DFT results

## Ag₅F₄I (space group I4/m, no. 87), under biaxial strain of +2.25% in the (001) plane
PBEsol+D3(BJ) results
calculated min. direct gap: 0.715 eV

## V2MoO8 (space group Cmm2), +1.5% uniaxial strain along [100], other dimensions held
HSE results
calculated min. direct gap: 2.525 eV

## PS₂ (space group C2/m, no. 12)
r²SCAN+D3(BJ) results
calculated min. direct gap: 1.161 eV

## potassium aluminum selenide (KAlSe₂) (space group I4/mcm, no. 140), under biaxial strain of -2.4% in the (001) plane
HSE results
calculated min. direct gap: 3.997 eV
median optical excitation energy: 7.253 eV
strain energy per atom: 5.541 meV atom⁻¹
mean biaxial stress (tension positive): -1.437 GPa

## PbZnOTe (space group P6₃mc, no. 186)
DD-r²SCANH results
calculated min. direct gap: 2.769 eV

## C₄HN₅ (space group P2₁/c, no. 14), pressure: 2 GPa
HSE06+D3(BJ) results
calculated min. direct gap: 4.941 eV

## MgAg₂GeSe₄ (space group I4̄2m, no. 121)
r²SCAN results
calculated min. direct gap: 0.567 eV

## ordered In₀.₅Al₀.₅P₀.₂₅As₀.₇₅ (space group Cmm2, no. 35), under biaxial strain of -1.5% in the (001) plane
PBEsol+D3(BJ) results
calculated min. direct gap: 1.030 eV

## TiPt₂S₂Se₄ (space group Cm, no. 8), fixed ZrPt₂S₂Se₄ cell
HSE06+D3 results
calculated min. direct gap: 1.299 eV

## C₂₂H₁₄N₂ (space group P2₁/c, no. 14), pressure: 4 GPa
non-SCC DFTB+LJ (tight binding) results
calculated min. direct gap: 2.452 eV

## In2Ga2P3As (space group Pm), +1.5% biaxial strain in the (001) plane
GW (G₀W₀@PBE) results
calculated min. direct gap: 0.746 eV

## Sc₂CI₂ (space group P3̄m1, no. 164), under biaxial strain of -1.5% in the (0001) plane
HSE06+D3 results
calculated min. direct gap: 1.879 eV
strain energy per atom: 6.403 meV atom⁻¹
mean biaxial stress (tension positive): -3.078 GPa

## KYIn2Cl6 (space group R3)
HSE results
calculated min. direct gap: 4.800 eV

## NaSrHfNbO₆ (space group F4̄3m, no. 216), +3% biaxial (001) strain at constant perpendicular cell length
PBE0@PBE results
calculated min. direct gap: 4.922 eV

## ordered SrTa₀.₅Nb₀.₅NO₂ (space group P4cc, no. 103), pressure: 5 GPa
mTASK results
calculated min. direct gap: 2.206 eV

## magnesium cadmium zinc selenide (MgCdZnSe₃) (space group P6₃mc, no. 186), pressure: 6 GPa
GGA-PBEsol results
calculated min. direct gap: 1.221 eV

## ordered In₀.₇₅Ga₀.₂₅As₀.₂₅Sb₀.₇₅ (space group Pm, no. 6)
HSE results
calculated min. direct gap: 0.170 eV

## copper gold aluminum selenide (CuAuAl₂Se₄) (space group I4̄, no. 82)
HSEsol results
calculated min. direct gap: 1.672 eV

## Sr₂SnO₄ (distrontium stannate) (space group P4₂/ncm, no. 138), under biaxial strain of +2.4% in the (001) plane
LC-ωPBE results
calculated min. direct gap: 9.838 eV
measured: unstrained Sr2SnO4 (Cmce): optical gap = 4.6 eV (roughly, at an unstated temperature, by optical absorption)

## Ga₂InPAs₂ (space group P3m1, no. 156), under biaxial strain of +1.5% in the (0001) plane
N12-SX results
calculated min. direct gap: 0.998 eV

## strontium calcium tin silicide (Sr₆Ca₆SnSi₅) (space group P6̄, no. 174)
HSE results
calculated min. direct gap: 0.373 eV

## lanthanum tin tantalum oxide (LaSn₂TaO₆) (space group Fm3̄m, no. 225)
GGA-PBEsol results
calculated min. direct gap: 1.175 eV

## PbZn7O8 (space group P3m1)
LAK results
calculated min. direct gap: 2.649 eV

## ScI₃ (scandium triiodide) (space group P6₃/m, no. 176), relaxed from P63/m
DFT-LDA results
calculated min. direct gap: 1.429 eV